Calculations on Mg₂CdZnO₄ (P3m1, no. 156) (-1% (112̄0) biaxial strain) with PET-OMat-S (machine-learned potential) (remark: without LO-TO splitting) yield a highest Γ-point phonon frequency of 610 1/cm.

With MACE-MPA-0 (machine-learned potential), we obtain for MgSnZn₂O₄ (P3m1, no. 156) (remark: without LO-TO splitting) a highest Γ-point phonon frequency of 535 1/cm.

Calculations on InGa3AlAs5 (Imm2) with SevenNet-0 (machine-learned potential) (remark: without LO-TO splitting) yield a highest Γ-point phonon frequency of 320 1/cm.

Calculations on MgHgZnTe₃ (P3m1, no. 156) (-4.5% biaxial strain parallel to (0001), zero out-of-plane strain) with DFT (PBE) (remark: without LO-TO splitting) yield a highest Γ-point phonon frequency of 289 1/cm.

With r2SCAN meta-GGA, we obtain for Sc₂GeSiO₇ (Cm, no. 8) (remark: without LO-TO splitting) a highest Γ-point phonon frequency of 1105 1/cm.

Calculations on MgZnSe2 (P3m1) (+1.6% biaxial strain in the (0001) plane) with PET-OMAD-S+D3(BJ) (machine-learned potential) (remark: without LO-TO splitting) yield a highest Γ-point phonon frequency of 298 1/cm.

Calculations on BTO (Pm3̄m, no. 221) (at the lattice parameters of PbTiO₃) with PET-OMat-S (machine-learned potential) (remark: without LO-TO splitting) yield a highest Γ-point phonon frequency of 482 1/cm. Experiment gives unstrained BaTiO3 (P4mm) a highest zone-centre phonon of 519 cm⁻¹ (polycrystal, Raman).

With PET-OMat-S (machine-learned potential), we obtain for PbTiO₂S (P4/mmm, no. 123) (at 7.5 gigapascals) (remark: without LO-TO splitting) a highest Γ-point phonon frequency of 410 1/cm.